First-principles data

monoclinic ordered Mg$_{0.25}$Cd$_{0.125}$Zn$_{0.625}$O (space group Cm) by LAK => calculated band gap E$_{g}$ 1.52 eV
TaPd3 (space group Pm-3m) by PET-OMat-S (machine-learned potential) => atomic volume 15.7 A^3/atom [observed: TaPd3 (I4/mmm): volume 15.01 Å³/atom (diffraction)]
WMoN2 (space group Pmm2), +2% biaxial strain in the (001) plane by PBEsol => atomic volume 10.3 A^3/atom
RuFe3Si4 (space group R3), +1% biaxial strain in the (0001) plane by PBEsol => total energy per atom referenced to zero strain 3.167 meV atom⁻¹, average in-plane stress (tensile positive) 4.533 GPa
InScAl2N4 (space group R-3m) by PET-OMat-S (machine-learned potential) => ΔE$_{f}$ -0.95 eV per atom
tetragonal Li$_{2}$MgSb$_{2}$O$_{7}$ (space group I4/mmm), at p = 9 GPa by PBE => lattice parameter along the a axis 3.881 Å, c-axis length 17.31 Å, density 5.014 g/cm3, mean NN distance 1.999 Å, smallest first-neighbour distance of oxygen 1.912 Å, distance from O to its farthest first-shell neighbor 1.997 Å
orthorhombic intermetallic Fe$_{2}$CoPd$_{3}$Ni$_{2}$ (space group Amm2) by PBE => net magnetization 1.26 Bohr magnetons per atom
trigonal Zr$_{2}$HfCN$_{2}$ (space group P3m1) by PET-OMAD-S (machine-learned potential) => atomic volume 12.0 A^3/atom
tetragonal ruthenium niobium nitride RuNbN$_{2}$ (space group P4/mmm), at p = 9 GPa by PBE => frequency of the lowest Γ-point optical mode (negative values denote imaginary frequencies) -253.4 1/cm
tetragonal rubidium vanadium selenide Rb$_{3}$VSe$_{4}$ (space group I-42m) by PW91 => calculated band gap E$_{g}$ 1.34 eV
tetragonal strontium vanadium indium oxide Sr$_{5}$V$_{2}$InO$_{10}$ (space group I4/mmm) by PBE+U => highest spin magnetic moment among all atomic sites 1.470 Bohr magnetons
orthorhombic niobium molybdenum oxide NbMoO$_{5}$ (space group Amm2), uniaxial [001] strain of -0.5% by PBE => average DOS within approximately ±0.2 eV of the Fermi level 0.297 states/eV per atom, spin polarization near the Fermi level -2.95 %, highest spin magnetic moment among all atomic sites 0.443 Bohr magnetons
orthorhombic GeTiO$_{3}$ (space group Amm2) by PBEsol+U (remark: doubtful) => average electron effective mass 1.74 m₀
trigonal ordered Sn$_{0.5}$Si$_{0.125}$Ge$_{0.375}$ (space group P3m1), biaxial ε$_{∥}$ = +1.5%, (0001) plane by PBEsol => atomic volume 28.8 A^3/atom
trigonal ordered In$_{0.5}$Ga$_{0.5}$P (space group P3m1), [1-100], [11-20] shear strain component = +5.4% by PBEsol => frequency of the lowest Γ-point optical mode (negative values denote imaginary frequencies) 59.18 1/cm
rhombohedral titanium tantalum carbide TiTaC$_{2}$ (space group R-3m), biaxial ε$_{∥}$ = +1.5%, (0001) plane by PET-OMat-S (machine-learned potential) => atomic volume 11.0 A^3/atom
orthorhombic barium metavanadate (space group C222) by PBE+U => lattice parameter along the a axis 8.599 Å, lattice constant b 12.95 Å, c-axis length 8.045 Å [observed: a = 8.48, b = 12.61, c = 7.92 Å (synchrotron powder X-ray diffraction, on the paper's own axes)]
zinc-blende GaN (space group F-43m) by RPBE => calculated band gap E$_{g}$ 1.98 eV [observed: band gap 3.3 eV (cubic)]
Pb4SnTe5 (space group I4/mmm) by PBE => ΔE$_{f}$ -0.39 eV per atom
hexagonal Sb$_{2}$InP$_{3}$ (space group P-6m2) by PBE => density 4.602 g/cm3, mean NN distance 2.688 Å, lattice parameter along the a axis 4.656 Å, c-axis length 8.674 Å, mean In-site bond distance (CN = 5) 2.720 Å
Sc5N4P (space group I4/m), +2.25% biaxial strain in the (001) plane, other dimensions held by PBE => mean NN distance 2.236 Å, smallest first-neighbour distance of phosphorus 2.380 Å, distance from P to its farthest first-shell neighbor 2.568 Å
rhombohedral ordered ScGa$_{0.5}$Al$_{0.5}$O$_{3}$ (space group R3) by PBE => atomic volume 10.6 A^3/atom
monoclinic NiPTe$_{3}$ (space group C2/m) by rev-vdW-DF2 => atomic volume 24.8 A^3/atom
orthorhombic tin lead germanide SnPbGe$_{2}$ (space group Pmn2$_{1}$), biaxial ε$_{∥}$ = -2%, (001) plane by LAK => average DOS within approximately ±0.2 eV of the Fermi level 0.054 states/eV per atom